{"formula": "hedenbergite (CaFeSi2O6)", "experimental value": "a = 9.845, b = 9.029, c = 5.245 Å (single crystal, 298 K, single-crystal X-ray diffraction, on the paper's own axes)", "xc": "PBE0", "a-axis length [Å]": 9.864, "b-axis length [Å]": 9.055, "cell parameter along the c axis [Å]": 5.268, "angle β between lattice vectors a and c [°]": 105.10}
{"formula": "monoclinic double perovskite Sr2YbNbO6", "xc": "PBEsol", "Yb spin magnetic moment m_s [Bohr magnetons]": 0.83}